First-principles data

formula	space group	case	functional	result	lab value
calcium iridium boride CaIr$_3$B$_2$	P6/mmm	(20$\bar{2}$1) facet	r²SCAN	surface energy γ 2.06 J/m2	-
LiCuPO$_4$	I$\bar{4}$	-	r2SCAN+U	theoretical density 3.43 g cm⁻³; energy above the convex hull of competing phases 33 meV atom⁻¹	-
aluminum tin oxide Al$_2$SnO$_4$	Ama2	-	r²SCAN	bulk modulus B 65 GPa	-
intermetallic ZrNi$_2$ZnAl$_4$	I4/mmm	-	r²SCAN	magnetization M 0.00 Bohr magnetons per atom	-
LiNO₃ (lithium nitrate)	R3̄c, No. 167	-	the RPA on formation and cohesion (on r2SCAN's orbitals)	formation energy in the random phase approximation -0.96 eV atom⁻¹; cohesive energy E$_{coh}$ from ACFDT-RPA 3.67 eV atom⁻¹	formation enthalpy -1.001 eV/atom (298.15 K, National Bureau of Standards evaluation of thermochemical measurements)
Nb4GaC2	P63/mmc	(0001) surface	r²SCAN	surface energy γ 2.22 J/m2	-
AgIn$_3$Sb$_2$Te$_2$	P$\bar{4}$m2	-	HSE	theoretical energy band gap 0.39 eV	-
CrB-type yttrium monosilicide	-	-	derived from the RPA on the volume (on r2SCAN's orbitals)	ρ$_{RPA}$ 4.54 g cm⁻³	density 4.53 g/cm³ (X-ray)
lithium scandium oxide LiSc$_2$O$_3$	C2/m	-	r²SCAN	theoretical density 3.90 g cm⁻³; energy above the convex hull of competing phases 56 meV atom⁻¹; atomization energy per atom 6.21 eV atom⁻¹; electronic DOS g(E$_F$) 0.33 per eV per atom	-
FeCoB	Fmmm	(110) surface	r²SCAN	work function φ 4.22 eV	-
As$_2$S$_5$ (arsenic pentasulfide)	P$\bar{1}$	-	r²SCAN	bulk modulus B 9 GPa	-
rubidium vanadium oxide Rb$_2$VO$_3$	Cmce	-	HSE	magnetization M 0.00 Bohr magnetons per atom	-
Li$_2$Sn(OH)$_6$ (lithium hexahydroxostannate)	P2$_1$/c	-	r²SCAN	mean atomic volume 8.5 Å³ per atom	-
GaGe$_2$Sb	I$\bar{4}$2d	(112) facet	r2SCAN+rVV10	surface energy γ 0.79 J/m2	-
DyMgSn	I4/mmm	-	r2SCAN+rVV10	G-modulus 43.9 GPa; elastic modulus (E) 107 GPa	-
calcium beryllium nitride Ca$_2$BeN$_2$	I4/mmm	-	r²SCAN	theoretical density 2.69 g cm⁻³; energy above the convex hull of competing phases -31 meV atom⁻¹; atomization energy per atom 4.65 eV atom⁻¹	-